Calculated properties

compound; symmetry; case; method; remark; highest phonon wavenumber at q = 0 (without LO–TO splitting) [cm^-1]; experiment
WAl2; Cmcm; P = 3 GPa; r2SCAN meta-GGA; without LO-TO splitting; 439; -
RbMgInBr6; P312; at the lattice parameters of RbCdInBr6; DFT (PBEsol); without LO-TO splitting; 244; -
β-CuCNS; P63mc; -; r2SCAN meta-GGA; without LO-TO splitting; 2207; CuCNS (3-layer polytype, R3m): highest zone-centre phonon = 2173 cm⁻¹ (powder, Raman)
Na2AgAuSe2; P-6m2; on the lattice of Na2AgAuTe2; DFT (PBEsol); without LO-TO splitting; 152; -
Y2Ru2Zn; Immm; shear strain of +3.6% between the [010] and [100] directions; HSE06 hybrid DFT; without LO-TO splitting; 208; -
Na2TiCrS4; P2/m; at the lattice parameters of Na2TiCrSe4; DFT (PBEsol); without LO-TO splitting; 295; -
Fe4HfSi3; P4/mmm; (001) plane strained biaxially by -3%; DFT (PBEsol); without LO-TO splitting; 436; -
In4GaP2Sb3; R3m; at the lattice parameters of In4GaAs2Sb3; DFT (PBEsol); without LO-TO splitting; 292; -
Y3Co2Ga; P4/mmm; -; HSE03; without LO-TO splitting; 181; -
zinc-blende HgSe; -; -0.5% uniaxial strain parallel to [111]; DFT-LDA; without LO-TO splitting; 138; unstrained HgSe (F-43m): highest zone-centre phonon = 132 cm⁻¹ (far-infrared reflectivity)
TiNb2C2; Immm; -; DFT (PBEsol); without LO-TO splitting; 655; -
LaLu3S4F4; Imm2; -; DFT (PBEsol); without LO-TO splitting; 418; -
Ta3N; P-6m2; -; r2SCAN meta-GGA; "doubtful; without LO-TO splitting"; 564; -
WPd3; I4/mmm; P = 5 GPa; PET-OMat-S (machine-learned potential); without LO-TO splitting; 218; -
LiTaF6; Fm-3m; on the lattice of LiVF6; r2SCAN meta-GGA; without LO-TO splitting; 763; -
Nb2WAu2; I4/mmm; -; MACE-MPA-0 (machine-learned potential); without LO-TO splitting; 171; -
MnCo2Sn4; R-3m; -; HSE06 hybrid DFT; without LO-TO splitting; 231; -
Tl6WO12; R-3; -; PET-OMAD-S (machine-learned potential); without LO-TO splitting; 784; -
Mg2PbHg3Se3Te3; Cm; -; PET-MAD-S 1.6 (machine-learned potential); without LO-TO splitting; 272; -
AuAlS2; C2/c; -; r2SCAN meta-GGA; without LO-TO splitting; 451; -
wurtzite InN; -; -1.6% uniaxial strain parallel to [11-20]; r2SCAN meta-GGA; without LO-TO splitting; 578; InN (F-43m): highest zone-centre phonon = 457 cm⁻¹ (film, Raman scattering)
AgZn2GaSe4; I-42m; -2.4% uniaxial strain parallel to [110]; HSE06 hybrid DFT; without LO-TO splitting; 254; -
CsCl-type CoSi; Pm-3m; +1% uniaxial strain along [001]; r2SCAN meta-GGA; without LO-TO splitting; 290; unstrained CoSi (P213): highest zone-centre phonon = 420 cm⁻¹ (single crystal, infrared reflectivity)
beta1-Cu3Al; -; +1.5% strain along [111], no Poisson relaxation; r2SCAN meta-GGA; without LO-TO splitting; 298; -
HfPt6Ga; P4/mmm; -; DFT (PBEsol); without LO-TO splitting; 184; -
PdCuAsSe; P4/nmm; -; DFT (PBEsol); without LO-TO splitting; 231; -
WCuAl; P3112; -; SevenNet-l3i5 (machine-learned potential); without LO-TO splitting; 377; -
ZnAl2S4; R-3m; -; vdW-DF3-opt2; without LO-TO splitting; 569; -
AgBiSCl2; Cmcm; -; DFT (PBEsol); without LO-TO splitting; 325; -
KNa2P; Pmmn; -; HSE06 hybrid DFT; without LO-TO splitting; 234; -
Ti2MoNi; P4/mmm; -; HSE06 hybrid DFT; without LO-TO splitting; 320; -
CsKTl2O2; Cm; -; r2SCAN meta-GGA; without LO-TO splitting; 371; -